Formula  Space group  System  Theory  Remark  Result  experimental value
orthorhombic NbRh<sub>2</sub>Co  Ama2  -  PET-OMat-S (machine-learned potential)  -  lowest zone-center optical phonon frequency (negative if imaginary) 102.5 1/cm  -
1T-TaS2  P-3m1  -  rev-vdW-DF2  -  electronic density of states near the Fermi level (within about 0.2 eV) 0.497 states/eV per atom; Fermi velocity averaged over the Fermi surface 5.283 10⁵ m/s  -
monoclinic C<sub>4</sub>H<sub>11</sub>NO<sub>2</sub>  P2<sub>1</sub>/c  -  DD-r2SCANH  -  computed band-gap energy 9.2 eV  -
GaAl5SbAs5  Pmm2  +1.5% shear strain between [100] and [010]  PBEsol+D3(BJ)  -  hole effective mass (harmonic mean over directions) 0.223 m_0  -
orthorhombic TbCuC<sub>2</sub>  Amm2  -  SevenNet-0 (machine-learned potential)  without LO-TO splitting  maximum zone-center phonon frequency (no LO-TO splitting) 1455 1/cm  -
orthorhombic Li<sub>2</sub>AuTaSe<sub>2</sub>S<sub>2</sub>  Fmm2  using the Li<sub>2</sub>AgTaSe<sub>2</sub>S<sub>2</sub> cell parameters  LDA  -  conduction-band effective mass 0.35 m_0  -
monoclinic Cd<sub>3</sub>SbBr<sub>3</sub>  Pm  -  MACE-MPA-0 (machine-learned potential)  without LO-TO splitting  maximum zone-center phonon frequency (no LO-TO splitting) 177 1/cm  -
orthorhombic AlMo<sub>5</sub>  Cmmm  (010) plane strained biaxially by -1.5%  PET-OMat-S (machine-learned potential)  -  volume per atom 15 A^3/atom  -
tetragonal CdHgSe<sub>2</sub>  I-42d  -  GGA-PBEsol  -  cell parameter a 6.115 angstrom; lattice constant c 12.25 angstrom; density 6.829 g/cm3; ⟨d<sub>NN</sub>⟩ 2.644 angstrom  -
tetragonal HfZr<sub>2</sub>Pt<sub>4</sub>Bi<sub>4</sub>  I-42m  -  HSE06  -  volume per atom 24 A^3/atom  -
trigonal ScAl<sub>5</sub>B<sub>2</sub>N<sub>8</sub>  P3m1  -  HSE06  -  computed band-gap energy 3.5 eV  -
MgZr2Pt4Zn  R-3m  R-3m order with 100% unlike pairs  r²SCAN  -  cell parameter a 4.579 angstrom; lattice constant c 22.38 angstrom; density 12.91 g/cm3; ⟨d<sub>NN</sub>⟩ 2.784 angstrom  -
monoclinic Sn<sub>2</sub>H<sub>2</sub>Cl<sub>4</sub>  P2<sub>1</sub>/c  under 1 GPa  r2SCAN+rVV10  -  d<sub>max</sub> from H to its first coordination shell 1.695 angstrom; ΔV/V<sub>0</sub> -7.629 %  -
monoclinic Ge<sub>6</sub>SnS<sub>3</sub>Se<sub>4</sub>  Cm  -  GGA-PBEsol  -  volume per atom 22 A^3/atom  -
cubic NaIO<sub>3</sub> (sodium iodate)  Pm-3m  -  r²SCAN  -  volume per atom 14 A^3/atom  NaIO3 (Pna21): volume 14.94 Å³/atom (diffraction)
tetragonal Ba<sub>2</sub>Ca<sub>2</sub>AsBiS  I4mm  -  r²SCAN  -  hole effective mass (harmonic mean over directions) 0.290 m_0  -
tetragonal Fe<sub>2</sub>Co<sub>4</sub>AlIn  P4/nmm  -  SevenNet-l3i5 (machine-learned potential)  -  G<sub>VRH</sub> 57.87 GPa; E<sub>Hill</sub> 158.3 GPa; elastic stiffness coefficient c<sub>11</sub> 315.6 GPa; elastic stiffness coefficient c<sub>12</sub> 107.5 GPa; elastic stiffness coefficient c<sub>13</sub> 178.3 GPa; elastic stiffness coefficient c<sub>33</sub> 232.8 GPa  -
cubic ScBi (scandium bismuthide)  P2<sub>1</sub>3  -  GGA-PBEsol  -  incompressibility 68 GPa  -
triclinic MgSb<sub>4</sub>O<sub>8</sub>  P-1  using the MgBi<sub>4</sub>O<sub>8</sub> cell parameters  HSE06  -  ⟨d<sub>NN</sub>⟩ 2.048 angstrom; ⟨d⟩ from the Sb site to its 6 NNs 2.325 angstrom  -
tetragonal ScZrTaO<sub>6</sub>  P4<sub>2</sub>nm  under 5 GPa  SevenNet-0 (machine-learned potential)  -  volume per atom 12 A^3/atom  -
trigonal In<sub>3</sub>AlP<sub>3</sub>As  P3m1  (0001) plane strained biaxially by -0.75%  r²SCAN  -  conduction-band effective mass 0.10 m_0  -
ScCo2C  P6222  -  r²SCAN  -  volume per atom 11 A^3/atom  -
trigonal Hg<sub>6</sub>S<sub>5</sub>Se  P31m  -  vdW-DF-cx  doubtful: it includes the strain energy of another functional's geometry  ΔE<sub>f</sub> -0.4 eV atom⁻¹  -
trigonal Ni<sub>4</sub>In<sub>3</sub>Sn<sub>2</sub>Sb  P3m1  using the Pd<sub>4</sub>In<sub>3</sub>Sn<sub>2</sub>Sb cell parameters  GGA-PBEsol  -  electronic density of states near the Fermi level (within about 0.2 eV) 0.446 states/eV per atom  -